First-principles data

Compound; Symmetry; Case; measured; Method; Remark; Enthalpy of formation [eV atom⁻¹]
HfWTa2Si4; Pm; -; -; LAK; doubtful: it includes the strain energy of another functional's geometry; -0.3
orthorhombic perovskite sodium antimonate; -; started as Pna21; -; PBEsol; -; -1.6
SnZnNa2O4; C222_1; -; -; MACE-MPA-0+D3(BJ) (machine-learned potential); -; -1.7
PdIrTi6; P-6m2; -; -; r2SCAN; doubtful: it includes the strain energy of another functional's geometry; -0.3
Mo2W5Ta; Pm; -; -; optB86b-vdW; doubtful: it includes the strain energy of another functional's geometry; 0.0
vacancy-ordered double perovskite rubidium hexabromostannate; Fm-3m; -; -; PET-OMat-S+D3(BJ) (machine-learned potential); -; -1.5
HfZrCa2O6; P4mm; -; -; SCAN; doubtful: it includes the strain energy of another functional's geometry; -3.6
Pb3C2Ge; Cm; -; -; r2SCAN; -; 1.1
VW4Si10; I4/mmm; -; -; PBEsol; doubtful: it includes the strain energy of another functional's geometry; -0.5
GaRbOSe; Pmm2; -; -; MACE-MPA-0 (machine-learned potential); -; -1.2
InSc2Y3N6; Cm; -; -; PBE; doubtful: it includes the strain energy of another functional's geometry; -1.4
MoZr2TaB8; Pmmm; -; -; AM05; doubtful: it includes the strain energy of another functional's geometry; -0.9
Co6ScAsP3; P-6m2; -; -; PBEsol; doubtful: it includes the strain energy of another functional's geometry; -0.8
Cd4SSe2Te; Pmm2; -; -; PET-OMat-S (machine-learned potential); doubtful: it includes the strain energy of another functional's geometry; -0.4
SnAu; Pnma; -; SnAu (hexagonal, P63/mmc): formation enthalpy -30.5 kJ/mol, or -0.158 eV/atom (298 K); PET-MAD-S 1.6 (machine-learned potential); -; -0.1
HfSiO4 (hafnium orthosilicate); P-3m1; -; HfSiO4 (I41/amd): formation enthalpy -2050 kJ/mol (powder, 298 K, drop solution calorimetry); PBE; -; -2.8
Mo2TiSi6; C222; -; -; PBEsol; -; -0.6
BaNi2GeSn; I4mm; -; -; PBE; -; -0.4
BiAuTe2; P3m1; -; -; r2SCAN; doubtful: it includes the strain energy of another functional's geometry; 0.0
HfSi2N4; P2_1/m; -; -; PET-OMat-S (machine-learned potential); -; -1.2
NiCoFe2; Pmm2; -; -; PBE; doubtful: it includes the strain energy of another functional's geometry; 0.0
Pd2RuCo2Si5; P4mm; -; -; MACE-MPA-0 (machine-learned potential); doubtful: it relaxed to a cell whose proportions differ from the given one's by over 8%; -0.4
PbGe; F-43m; -; -; r²SCAN+rVV10; -; 0.3
Sn2GeC; Pm; -; -; PBE; -; 0.5